Simulation summary

## V2CP MAX phase (P63/mmc)
r²SCAN results
formation energy per atom: -0.8 eV atom⁻¹

## Ga$_{2}$SSe, ultrathin sheet, uniaxial ε = +2% along the shortest lattice translation
GGA-PBE results
calculated E$_{g}$ (direct): 1.965 eV

## Si$_{7}$Sn (Pm), +1.5% isotropic strain within the (100) plane
DFT-LDA results
remark: without LO-TO splitting
top zone-centre optical mode: 494 cm⁻¹

## GeO$_{8}$Si$_{2}$Sn (P321), ordered, space group P321, 0% unlike pairs
GGA-PBEsol results
formation energy per atom: -2.2 eV atom⁻¹

## IrMo (P$\bar{6}$m2)
rSCAN results
calculated band gap: 0.0 eV
experiment: IrMo (Pmma): band gap = 0 eV (a metal, no gap)

## Si-XII, -0.5% uniaxial strain parallel to [0001]
r²SCAN results
volume per atom: 18 A^3/atom
experiment: unstrained Si (Fd-3m): volume = 20.02 Å³/atom (300 K, diffraction)

## AlB2-type B$_{2}$Nb
DFT-LDA results
density of states within about 0.2 eV of the Fermi energy: 0.328 states/eV per atom
mean Fermi velocity ⟨v$_{F}$⟩: 8.484 10⁵ m/s

## FeSb$_{2}$ (I4/mcm)
GGA-PBEsol results
density of states within about 0.2 eV of the Fermi energy: 0.835 states/eV per atom
largest local magnetic moment (spin contribution): 1.473 μ_B

## GeSi5 (Imm2), +2% uniaxial strain along [001]
Tersoff (force field) results
remark: without LO-TO splitting
top zone-centre optical mode: 527 cm⁻¹

## CdSe$_{2}$Te$_{2}$Zn$_{3}$ (Pm)
Stillinger-Weber (force field) results
remark: without LO-TO splitting
top zone-centre optical mode: 305 cm⁻¹

## TaWC2 (C2/m)
LAK results
remark: doubtful: it includes the strain energy of another functional's geometry
formation energy per atom: -0.1 eV atom⁻¹

## brannerite-type O$_{6}$ThTi$_{2}$
r²SCAN results
formation energy per atom: -3.6 eV atom⁻¹
experiment: formation enthalpy = -3097 kJ/mol, or -3.566 eV/atom (298 K, oxide melt drop solution calorimetry)

## MoNb (Pm$\bar{3}$m)
vdW-DF-cx results
bulk modulus B: 235 GPa

## F$_{10}$Hg$_{2}$MnNi (P2$_{1}$/c)
r²SCAN results
calculated gap between occupied and unoccupied bands at the sampled k-points (may overestimate the band gap, reported as 0 below 0.1 eV): 0.82 eV

## AgCo (Pm$\bar{3}$m)
SCAN results
remark: doubtful
mean Fermi velocity ⟨v$_{F}$⟩: 5.006 10⁵ m/s

## rock-salt GdN
GGA-PBEsol results
volume per atom: 15 A^3/atom
experiment: volume = 15.62 Å³/atom (diffraction)